Computed values

## AlCoPt in No. 189
r²SCAN results
density of states within about 0.2 eV of the Fermi energy: 0.364 states/eV per atom
spin polarization near the Fermi level: -20.28 %
arithmetic mean of the Voigt and Reuss shear moduli: 43.08 GPa
Hill Young's modulus EH: 119.4 GPa
highest spin moment of any atom: 1.507 μB
ΔE (vs. C2/m phase): 166.1 meV/atom

## SnSb4Te7 in No. 164
LDA results
remark: doubtful: it includes the strain energy of another functional's geometry
E_form: -0.12 eV/atom
lab value: formation enthalpy -202.4 kJ/mol (powder, 298 K, EMF of concentration cells)

## CoLiCl3 in No. 36, antiferromagnetic order between adjacent (001) planes
LDA results
remark: doubtful: it includes the strain energy of another functional's geometry
relative energy (reference: run with ferromagnetic initial moments): 1.56 meV per Co atom

## Ag3SCl2 in Immm
SevenNet-l3i5 (machine-learned potential) results
remark: doubtful: it relaxed to a cell whose proportions differ from the given one's by over 8%; without LO-TO splitting
highest-frequency Γ mode without LO–TO splitting: 198 1/cm

## TiNiPtAl in F-43m
SevenNet-0 (machine-learned potential) results
remark: doubtful: it relaxed to a cell whose proportions differ from the given one's by over 8%; without LO-TO splitting
highest-frequency Γ mode without LO–TO splitting: 276 1/cm

## Ti2Si2MoC5 in No. 156, ordered P3m1 structure with 0% unlike-atom pairs
vdW-DF3-opt1 results
density of states within about 0.4 eV of the Fermi energy: 0.406 states/eV per atom

## HfNiGa in P-62m
r²SCAN results
V/N: 15.1 A^3/atom

## CoRhMo2 in No. 123
WC results
calculated electronic band gap: 0.00 eV

## La4GePTe2 in No. 74, ordered Imma structure with 62% unlike-atom pairs
PBEsol results
density of states within about 0.4 eV of the Fermi energy: 0.398 states/eV per atom
arithmetic mean of the Voigt and Reuss shear moduli: 34.54 GPa
Hill Young's modulus EH: 88.11 GPa
largest normal-mode wavenumber at the simulation cell's Brillouin-zone center: 239.0 1/cm
relative energy vs. P2/m ordering: 24.24 meV/atom
Poisson's ratio (Hill): 0.276

## C4H4Cl2HgN2O in No. 14, at p = 4.5 GPa
rVV10 results
V/N: 11.3 A^3/atom
lab value: C4H4Cl2HgN2O (P21/c) at ambient pressure: volume 13.60 Å³/atom (295 K, diffraction)

## VCoCuO4 in No. 63
r²SCAN results
highest spin moment of any atom: 2.660 μB

## Ti5Ni2RhRu2 in No. 166
SevenNet-l3i5 (machine-learned potential) results
elastic constant C44: 28.75 GPa
Poisson's ratio (Hill): 0.406
isotropic aggregate VP: 5.620 km/s
polycrystalline shear wave velocity: 2.241 km/s
elastic-constant Debye temperature TD: 309.8 K

## C4Cl3CoO4Ge in No. 146
HSE06+D3 results
V/N: 20.4 A^3/atom

## SnNi9Fe2 in No. 123
rVV10 results
density of states within about 0.4 eV of the Fermi energy: 0.860 states/eV per atom
spin polarization near the Fermi level: -44.86 %
arithmetic mean of the Voigt and Reuss shear moduli: 79.46 GPa
Hill Young's modulus EH: 207.3 GPa
elastic constant C11: 252.4 GPa
elastic constant C12: 140.6 GPa

## Ni3Mg2Ba in No. 123
PBEsol results
lowest zone-center optical phonon frequency (negative if imaginary): 49.32 1/cm

## Ce3GeN in No. 221
HSE06 results
density of states within about 0.2 eV of the Fermi energy: 0.460 states/eV per atom
spin polarization near the Fermi level: 6.36 %
highest spin moment of any atom: 0.963 μB

## AlCuSiO4 in No. 82
HSE06 results
calculated direct band gap: 3.264 eV

## SrBaSb2O6 in No. 8
MACE-MPA-0 (machine-learned potential) results
remark: without LO-TO splitting
highest-frequency Γ mode without LO–TO splitting: 602 1/cm

## AlCoFe2Sc2 in No. 12, biaxially strained by +2% in the (100) plane
SevenNet-l3i5 (machine-learned potential) results
strain energy per atom: 5.358 meV/atom
mean biaxial stress (tension positive): 2.886 GPa

## ZnMgSe2 in No. 123
BEEF-vdW results
density of states within about 0.2 eV of the Fermi energy: 0.317 states/eV per atom
⟨vF⟩: 2.859 10⁵ m/s
arithmetic mean of the Voigt and Reuss shear moduli: 35.34 GPa
Hill Young's modulus EH: 88.76 GPa
elastic constant C11: 108.9 GPa
elastic constant C12: 33.28 GPa

## SnY4GeSe2 in No. 10
r²SCAN results
power reflection coefficient at 589 nm: 36.45 %
RI at 589 nm: 2.936
RI at 193 nm: 1.859
k (193 nm): 1.937

## AlAuNd in No. 189
WC results
remark: doubtful
density of states within about 0.2 eV of the Fermi energy: 5.027 states/eV per atom

## Al5InSb2As4 in P3m1
PET-OMat-S+D3(BJ) (machine-learned potential) results
V/N: 25.7 A^3/atom

## Na2MnS2 in Ibam
HISS results
remark: not the ground state
electron effective mass: 0.28 mₑ